Formula  Symmetry  Case  experimental value  Method  Remark  Result
CrS2  I-42d  (110) surface, 9.0 Å film  -  PET-OMat-S (machine-learned potential)  -  γ_surf 0.24 J/m²
HgZnSeTe  R3m  (11-20) surface, 8.6 Å film  -  HSEsol  -  calculated band gap 1.68 eV
Si2CGe  #160  (11-20) slab, t_film = 5.3 Å  -  DFT (PBEsol)  -  γ_surf 1.30 J/m²
tetradymite-type Sb2SeTe2  -  -  -  PBE+D3(BJ)  -  ΔEf -0.20 eV/atom
WC-type molybdenum mononitride  -  W_Mo defect, 5.56% W substitution  -  DFT (PBE)  -  average DOS within approximately ±0.4 eV of the Fermi level 0.564 states/eV per atom
YScTaNbO8  #3  -  -  SevenNet-0 (machine-learned potential)  -  atomic volume 12.7 A^3/atom
Cs2InAlBr4Cl2  #139  -  -  SevenNet-0+D3(BJ) (machine-learned potential)  -  highest zone-center phonon frequency of the computed cell 390.9 cm^-1
Cu2Ni3Sn2  C2/m  (001) surface, 14.5 Å film  -  DFT (PBE)  -  average nearest-neighbour interatomic distance 2.459 Å; slab thickness d between the centres of the outermost atoms 12.94 Å; shortest nearest-neighbor distance 2.388 Å
AgInI2  #140  -  -  HSEsol  -  calculated band gap 0.86 eV
BaSrTi2O6 (BST50)  #160  -  Ba0.5Sr0.5TiO3 (alloy, Pm-3m): optical gap = 3.05 eV (film, spin-coated at 5500 rpm on Si(100), annealed 850 C, reflectance Tauc plot)  optB88-vdW  -  calculated widest gap in the density of states around EF 2.380 eV; calculated HOMO-LUMO energy gap ΔEHL 2.380 eV
InGaPAs  #8  (010) slab, t_film = 10.3 Å  -  DFT (PBE)  -  ionization potential 5.10 eV
Mg4ZnO5  #166  neutral Vac_Mg defect (site 1 of 2), periodic cell with 40 atoms  -  DFT (LDA)  -  total magnetization of the cell 0.000 μ_B; maximum local spin moment 0.000 μ_B
InP (indium phosphide)  #36  -  InP (F-43m): volume = 25.27 Å³/atom (diffraction)  DFT (PBE)  -  atomic volume 26.3 A^3/atom
VSnS4  #10  two-dimensional crystal, 2-layer stack  -  PBE+D3(BJ)  doubtful: the cells may differ in a second way, such as a distortion that only some of them made, so their differences needn't come from the stated change  cleavage energy 0.43 J/m²
TaNbAsP  #44  (100) slab, t_film = 8.4 Å  -  DFT (PBE)  doubtful: it includes the strain energy of another functional's geometry  γ_surf 2.39 J/m²
In2SeS  #156  two-dimensional crystal, number of layers: 1  -  HSE06@PBE  doubtful  ionization potential 6.78 eV